Calculated properties

compound & symmetry & system & method & remark & result & expt. \\
\hline
Al4TeSe2S & P3m1, no. 156 & -0.8% uniaxial deformation along [1-100] & SevenNet-l3i5+D3(BJ) (machine-learned potential) & - & atomic volume 25.9 Å^3/atom & - \\
cubic perovskite LaAlO3 & - & - & PBE & - & ε_s 41.3 & LaAlO3 (R-3c): static permittivity 23.4 (single crystal, microwave) \\
VNbC & P3m1, no. 156 & - & PBEsol & - & mean density of states in a window of roughly ±0.2 eV centred on E_F 0.597 states/eV per atom; ⟨v_F⟩ 2.356 10⁵ m/s; directionally averaged bare plasma frequency 2.799 eV; Drude plasma frequency for light polarized in the basal plane 2.751 eV; orientationally averaged ρλ figure of merit 18.72 10⁻¹⁶ Ω m²; basal-plane resistivity scaling figure of merit (ρ_0λ) 19.00 10⁻¹⁶ Ω m² & - \\
TiTa6 & R-3, no. 148 & biaxially strained by +2.25% in the (0001) plane & PBEsol & - & mean density of states in a window of roughly ±0.2 eV centred on E_F 1.480 states/eV per atom; average in-plane normal stress (+ tensile, − compressive) 5.375 GPa & - \\
GeSi3 & R3m, no. 160 & - & PBE & - & atomic volume 21.2 Å^3/atom & - \\
In2Al2As3P & Amm2, no. 38 & - & PBEsol+D3(BJ) & doubtful: it includes the strain energy of another functional's geometry & total-energy difference E − E(ordered Fmm2) 3.097 meV per atom & - \\
Mg2GeO4 & P-3m1, no. 164 & - & PBE & - & unit-cell edge length a 6.066 Å; lattice constant c 4.993 Å; density 3.866 g/cc; average distance from each atom to its closest neighbor 1.871 Å; shortest Mg–neighbor distance in the first coordination shell 2.044 Å; longest Mg bond length in the first coordination shell 2.232 Å & Mg2GeO4 (olivine, Pnma): density 4.04 g/cm³ \\
Nb2Mo2CN3 & P2/m, no. 10 & +1% uniaxial deformation along [010] & PBEsol & - & atomic volume 10.3 Å^3/atom & - \\
zinc-blende AlN & - & +1.6% uniaxial deformation along [111] & GW (G₀W₀@PBE) & - & calculated E_g^dir 5.398 eV & AlN (F-43m): smallest direct gap 5.93 eV (film, spectroscopic ellipsometry) \\
Ag2CoSn & Fm-3m & - & LDA & doubtful & atomic volume 15.7 Å^3/atom & - \\
Ti4Ir7Co & C2/m, no. 12 & - & PBE & - & mean density of states in a window of roughly ±0.4 eV centred on E_F 1.239 states/eV per atom & - \\
W5Mo2N7 & P-6m2, no. 187 & 6 GPa & LAK & - & mean density of states in a window of roughly ±0.4 eV centred on E_F 0.505 states/eV per atom & - \\